Sr₂SiO₄ (space group I4/mmm, tetragonal)
functional: rMS-RPBEl
formation enthalpy: -2.65 eV atom⁻¹
lab value: Sr2SiO4 (phase not stated): formation enthalpy = -2304.5 kJ/mol (298 K)

Ag2In2GeO6 (space group C2/m)
functional: HSE06
formation enthalpy: -1.19 eV atom⁻¹

ordered Zn₀.₂₅Cd₀.₇₅Sb₂ (space group P1, triclinic)
functional: PBEsol+D3(BJ)
remark: doubtful: it includes the strain energy of another functional's geometry
formation enthalpy: 0.17 eV atom⁻¹

TiZrGe (space group P4/nmm)
functional: MS0
formation enthalpy: -0.48 eV atom⁻¹

β-CuAlO₂
functional: MACE-MPA-0 (machine-learned potential)
formation enthalpy: -2.02 eV atom⁻¹

TiSTe (space group P6̄m2, hexagonal)
functional: r²SCAN+rVV10
formation enthalpy: -1.01 eV atom⁻¹

ordered In₀.₅Al₀.₅P₀.₅As₀.₅ (space group R3m, rhombohedral)
functional: SCAN+rVV10
formation enthalpy: -0.46 eV atom⁻¹

ordered Ga₀.₈Al₀.₂P₀.₆Sb₀.₄ (space group R3m, rhombohedral)
functional: LDA
formation enthalpy: -0.26 eV atom⁻¹

TaAlSi (space group P3₂12, trigonal)
functional: r2SCAN
formation enthalpy: -0.35 eV atom⁻¹

ordered CdSi₀.₅Ge₀.₅P₀.₅Sb₀.₅As (space group P1, triclinic)
functional: r2SCAN
formation enthalpy: -0.13 eV atom⁻¹

ordered Hf₀.₅Zr₀.₅PtSe₂Te₂ (space group Cm, monoclinic)
functional: rVV10
formation enthalpy: -0.68 eV atom⁻¹

MnP-type PtGe (space group Pnma)
functional: rMS-RPBEl
formation enthalpy: -0.54 eV atom⁻¹
lab value: formation enthalpy = -90.79 kJ/mol, or -0.4705 eV/atom (direct synthesis calorimetry)

RuNbCN (space group Amm2, orthorhombic)
functional: PET-OMat-S (machine-learned potential)
formation enthalpy: -0.08 eV atom⁻¹

BaTiSe₃ (space group P4mm, tetragonal)
functional: WC
formation enthalpy: -1.57 eV atom⁻¹

Hf5Zn (space group P-62m)
functional: r2SCAN
formation enthalpy: 0.01 eV atom⁻¹

ordered CuGa₀.₅Al₀.₅O₂ (space group I4̄, tetragonal)
functional: PBEsol
formation enthalpy: -1.54 eV atom⁻¹